Calculated properties

TM predicts that ordered CoRuGe0.5Si0.5 (P4mm) (remark: doubtful) has a formation energy per atom of -0.03 eV atom⁻¹. N12 predicts that Zr3WSe6 (R-3) has a formation energy per atom of -0.98 eV atom⁻¹. WC gives aluminum telluride (Al2Te3) (I41md) an electron effective mass of 0.39 m_0. DFT (PBEsol) gives InSnCu2 (P-6m2) (remark: doubtful) an energy difference ΔE with respect to the P-3m1 arrangement having 50% dissimilar-atom pairs of -5.494 meV/atom. MACE-MPA-0+D3(BJ) (machine-learned potential) gives C15H26O3S (P1) (at p = 0.5 GPa) a volume of 9.0 Å^3/atom. In the lab, C15H26O3S (P1) at ambient pressure shows a volume of 8.56 Å³/atom (293 K, diffraction). OFR2 predicts that Fe6CN2 (P-31m) (at p = 20 GPa) has a mean density of states in a window of roughly ±0.2 eV centred on EF of 1.015 states/eV per atom, a spin polarization near EF of -46.42 % and a max. atomic spin moment ms of 1.304 μB. r2SCAN meta-GGA gives FePdSb (P4/nmm) (ferromagnetic alignment) a total magnetic moment per atom of 0.98 μB/atom. r2SCAN meta-GGA predicts that LaYIr2Zn (Pmmn) (at p = 6 GPa) has a volume of 20.1 Å^3/atom. BLYP predicts that ordered Mg0.5Cd0.5S (P4/mmm) (at p = 6 GPa) has a volume of 19.0 Å^3/atom. DFT-LDA gives NbMnIrAl (F-43m) a volume of 13.7 Å^3/atom. HSE06 hybrid DFT gives B4N2PAs (Cm) (in the B4N2PSb lattice) a calculated band gap of 0.00 eV. PET-OMAD-S+D3(BJ) (machine-learned potential) gives C4H8N2OS (P21/c) (at p = 2 GPa) (remark: without LO-TO splitting) an ω_max(Γ) of 3334 cm^-1. HSE06 hybrid DFT gives CsLiTeBr4Cl2 (C2) a volume of 37.6 Å^3/atom. r2SCAN+D3(BJ) gives VMo3Se7Te (P3m1) a mean density of states in a window of roughly ±0.4 eV centred on EF of 0.161 states/eV per atom, a spin polarization near EF of -14.87 % and a max. atomic spin moment ms of 1.058 μB. PET-OMat-S (machine-learned potential) gives Sc2PdAu (P4/mmm) a second-order elastic constant C44 of 45.02 GPa, a Hill-averaged Poisson ratio of 0.371, a polycrystalline longitudinal sound velocity of 4.113 km s⁻¹, a speed of sound (shear waves, polycrystal) of 1.863 km s⁻¹ and a Debye temperature from elastic constants of 234.4 K. DFT (PBEsol) predicts that In7Te10 (R32) (at p = 4.5 GPa) has a reciprocal of the direction-averaged inverse hole effective mass of 0.966 m_0.